Computed values

compound, symmetry, expt., theory, result
trigonal ReSSe, No. 164, -, vdW-DF-cx, cell volume per atom 18.2 Å³/atom
PbFeO2, P4/mmm, -, LDA, density of states at the Fermi energy 0.990 states/eV per atom; average electron speed at the Fermi level 1.771 10⁵ m/s; electron spin polarization in an energy window around EF -88.54 %; largest local magnetic moment (spin contribution) 3.596 μB
monoclinic IrRu₇Ge₂Si₆, No. 6, -, PBE, calculated energy gap 0.00 eV
trigonal MgZn₂O₃, No. 156, "MgZn2O3 (alloy, P63mc): band gap 3.99 eV (film, optical transmission)", HSE06@PBE, calculated energy gap 3.09 eV